DFT results

[r2SCAN meta-GGA] ReIrBe in Ima2, no spin: cell volume per atom = 12.0 A^3/atom
[r2SCAN meta-GGA] PtPdNb6 in Pm-3: cell volume per atom = 17.3 A^3/atom
[r2SCAN+rVV10] 1T-ZrTe2 in P-3m1: cell volume per atom = 31.1 A^3/atom
[r2SCAN meta-GGA] Al3Dy2Si2 in C2/m: cell volume per atom = 18.9 A^3/atom [expt.: volume = 18.85 Å³/atom (diffraction)]
[r2SCAN meta-GGA] lithium gallium oxide in Pna21: cell volume per atom = 10.8 A^3/atom [expt.: volume = 10.75 Å³/atom (diffraction)]
[r2SCAN meta-GGA] ThBaSb2 in R-3m: cell volume per atom = 38.1 A^3/atom
[r2SCAN meta-GGA] rhombohedral iron trifluoride in R-3c: cell volume per atom = 12.8 A^3/atom [expt.: volume = 12.98 Å³/atom (diffraction)]
[r2SCAN meta-GGA] Mn4FeAl5 in P4/mmm: cell volume per atom = 13.7 A^3/atom
[r2SCAN meta-GGA] Sc3Au4Zn2 in I4/mmm: cell volume per atom = 17.9 A^3/atom
[r2SCAN meta-GGA] In2Ba in Imma: cell volume per atom = 32.6 A^3/atom
[r2SCAN meta-GGA] Sc3AsN in Cmcm: cell volume per atom = 16.4 A^3/atom
[r2SCAN meta-GGA] Ta2Nd2CaN6 in I4/mmm: cell volume per atom = 14.5 A^3/atom
[r2SCAN+rVV10] ordered Pd2Sn0.5Si0.5 in Pmc21: cell volume per atom = 15.7 A^3/atom
[r2SCAN+rVV10] Cd2Hg2TeSe3 in C2: cell volume per atom = 30.1 A^3/atom
[r2SCAN+rVV10] NbErN2 in P63/mmc: cell volume per atom = 11.8 A^3/atom
[r2SCAN meta-GGA] FeBa2O4 in P21/c: cell volume per atom = 16.9 A^3/atom
[r2SCAN meta-GGA] AuBa in Pnma: cell volume per atom = 33.5 A^3/atom [expt.: volume = 32.83 Å³/atom (diffraction)]
[r2SCAN meta-GGA] Rb2GeS3 in C2/m: cell volume per atom = 31.1 A^3/atom [expt.: volume = 30.40 Å³/atom (296 K, diffraction)]
[r2SCAN meta-GGA] Hf6ON in R-3: cell volume per atom = 17.2 A^3/atom
[r2SCAN meta-GGA] MnLuSi in Pnma: cell volume per atom = 17.9 A^3/atom [expt.: volume = 17.65 Å³/atom (diffraction)]
[HSE06 hybrid DFT] In2S3 in R-3c: cell volume per atom = 22.1 A^3/atom [expt.: volume = 21.83 Å³/atom (diffraction)]
[r2SCAN+rVV10] RbBr4 in P1: cell volume per atom = 35.9 A^3/atom
[r2SCAN meta-GGA] SrBa2TeO6 in R-3: cell volume per atom = 15.9 A^3/atom
[r2SCAN+U] CuPbAsO4 in P-1: cell volume per atom = 15.4 A^3/atom